{"compound": "SnSi4Ge5", "space_group": "Cm", "system": "Al substituting for Si (site 4 of 4), 1 in 12", "method": "GFN1-xTB (tight binding)", "DOS near EF (about ±0.4 eV) [states/eV per atom]": 0.160}
{"compound": "KLaTe2", "space_group": "R-3m", "system": "neutral La-on-K antisite, 28-atom cell", "method": "DFT (PBE)", "remark": "doubtful", "total magnetization of the cell [Bohr magnetons]": 0.329, "maximum atom-resolved spin moment [Bohr magnetons]": 0.048}
{"compound": "TaW2", "space_group": "Fmmm", "system": "neutral hydrogen at an interstitial site, supercell of 36 atoms", "method": "r2SCAN meta-GGA", "DOS near EF (about ±0.4 eV) [states/eV per atom]": 0.425}
{"compound": "antifluorite lithium oxide", "system": "(111) slab, 10.5-Å-thick slab", "method": "RPBE", "surface energy γ [J m⁻²]": 0.53}
{"compound": "AgInI4", "space_group": "P2/m", "system": "free-standing 2D crystal, layer count 1", "method": "r2SCAN meta-GGA", "remark": "doubtful: it includes the strain energy of another functional's geometry", "E_f [eV atom⁻¹]": -0.65}
{"compound": "In2AlAs2Sb", "space_group": "Imm2", "system": "(100) slab, 6.5-Å-thick slab", "method": "DFT-LDA", "ionization potential (IP) [eV]": 5.01}
{"compound": "Fe3CoPdNi", "space_group": "Amm2", "system": "(010) slab, 5.5-Å-thick slab", "method": "PET-OMat-S (machine-learned potential)", "surface energy γ [J m⁻²]": 2.17}
{"compound": "TiTaGe2Si2", "space_group": "C2", "system": "(100) slab, 10.6-Å-thick slab", "method": "DFT (PBEsol)", "work function φ [eV]": 4.36}
{"compound": "LaCoSi", "space_group": "P4/nmm", "system": "(100) slab, 10.1-Å-thick slab", "method": "DFT-LDA", "work function φ [eV]": 3.21, "measured": "LaCoSi (P4/nmm): work function 2.7 eV"}
{"compound": "HfZr2CN2", "space_group": "P3m1", "method": "DFT (PBE)", "DOS near EF (about ±0.4 eV) [states/eV per atom]": 0.280}
{"compound": "AlHfN2F", "space_group": "P-6m2", "system": "(11-20) slab, 10.0-Å-thick slab", "method": "optB88-vdW", "remark": "doubtful: it includes the strain energy of another functional's geometry", "surface energy γ [J m⁻²]": 1.26}
{"compound": "scheelite-type hafnium silicate", "system": "(001) slab, 10.5-Å-thick slab", "method": "HSE06@PBE", "ionization potential (IP) [eV]": 8.76}
{"compound": "CdZn5O6", "space_group": "P3m1", "system": "Cu substituting for Zn (site 2 of 5), 1 in 15", "method": "DFT (PBE)", "lattice constant a [angstrom]": 3.325, "c [angstrom]": 16.28, "average distance from the impurity site to the 4 nearest atoms [angstrom]": 2.025, "relative variation of the volume per atom [%]": -0.067}
{"compound": "dihafnium sulfide", "space_group": "P63/mmc", "system": "sulfur-site bromine, 1-in-8 replacement", "method": "MS2", "DOS near EF (about ±0.4 eV) [states/eV per atom]": 0.479}
{"compound": "cadmium telluride", "system": "(110)-oriented slab, ~9 Å thick, outermost Te replaced by S", "method": "DFT (PBE)", "conduction band minimum below the vacuum level [eV]": 4.46}
{"compound": "gold", "system": "neutral interstitial gold, supercell of 27 atoms", "method": "AM05", "remark": "doubtful: the k-mesh, or the interpolation on it, may be too coarse", "DOS near EF (about ±0.4 eV) [states/eV per atom]": 0.287}